Calculations on TiV2TcO8 in C2/m with r2SCAN+U yield a formation energy of -2.49 eV per atom.
Measurements on Te5O4F22 (I41/a) find a volume of 15.81 Å³/atom (diffraction). With r2SCAN, we obtain for Te5O4F22 in I4/mmm a volume of 21.1 Å³ per atom.
With r2SCAN+rVV10, we obtain for CH₅PO in C2/m, monoclinic a density of 1.36 g/cm³, an energy above competing phases of 261 meV/atom and a cohesive energy of 3.53 eV/atom.
Calculations on KIF4 in I4/mcm with HSE06 yield a calculated band gap of 4.50 eV.
With PBEsol, we obtain for PtThGe in P6₃mc, hexagonal a density of 13.07 g/cm³ and a states at Fermi level of 0.24 per eV per atom.
Measurements on Sr2OI2 (Ibam) find a volume of 31.09 Å³/atom (173 K, diffraction). With PBE, we obtain for Sr₂OI₂ in Ibam, orthorhombic a volume of 32.9 Å³ per atom.
Calculations on NiCu₆S₇ in P3m1, trigonal with r2SCAN yield an energy above competing phases of 15 meV/atom, a cohesive energy of 3.79 eV/atom and a states at Fermi level of 0.61 per eV per atom.
With r2SCAN+U, we obtain for ReMnCl₆ in R3, rhombohedral a density of 3.65 g/cm³ and an energy above competing phases of -34 meV/atom.
With r2SCAN, we obtain for OsTiSi in Pnma, orthorhombic (treated as non-magnetic) a formation energy of -0.80 eV per atom.
With r2SCAN+rVV10, we obtain for K2TlAc3Se6 in C2/m a volume of 33.9 Å³ per atom.
Calculations on SnGaFe₆ in Fm3̄m, cubic with r2SCAN yield a formation energy of 0.01 eV per atom.
With r2SCAN, we obtain for eskolaite (Cr₂O₃) a magnetic moment of 0.00 μB per atom.
Calculations on Li₂Fe₂P₃O₁₁ in Cm, monoclinic with PBE+U yield a volume of 11.4 Å³ per atom.
With HSE06, we obtain for RhNbO4 in Cmmm a calculated least direct gap of 0.77 eV.
Calculations on Mn₁₃Lu₂O₁₆ in C2/m, monoclinic with r2SCAN+U yield a density of 6.12 g/cm³ and an energy above competing phases of 45 meV/atom.
Calculations on Tl2AgAlF6 in Fm-3m with PBE0 yield a calculated band gap of 5.75 eV.
With r2SCAN+rVV10, we obtain for PbB₂O₃F₂ in Pmn2₁, orthorhombic a shear modulus of 67.6 GPa and a Young's modulus of 161 GPa.
With HSE06, we obtain for Sr3Sc2O5Br2 in I4/mmm a calculated band gap of 5.80 eV.
Calculations on Th3Zr2Pt5Sn5 in R3m with r2SCAN yield a density of 11.12 g/cm³, an energy above competing phases of 28 meV/atom and a cohesive energy of 6.07 eV/atom.
Calculations on Ru₂SmSi₂ in I4/mmm, tetragonal with PBEsol+DMFT at 600 K with a fixed double counting (remark: 4f levels left out) yield a magnetic ions' share of the states at the poorer edge of the gap by DMFT, taken as 0 if there is no gap or a wide band sets it of 0.0 %.
With HSE06, we obtain for MgGeAsP in I2₁2₁2₁, orthorhombic a calculated least direct gap of 1.96 eV.
Experiment gives K2NiF6 (Fm-3m) a formation enthalpy of -2.261 eV per atom (at 298 K, by solution calorimetry). With r2SCAN+rVV10, we obtain for K2NiF6 in Fm-3m a formation energy of -2.53 eV per atom.
Calculations on PtVSi in Pnma, orthorhombic (treated as non-magnetic) with r2SCAN yield a density of 10.84 g/cm³, a cohesive energy of 5.67 eV/atom and a states at Fermi level of 0.66 per eV per atom.
With r2SCAN, we obtain for CaLi₂H₄ in Cmmm, orthorhombic a formation energy of -0.47 eV per atom.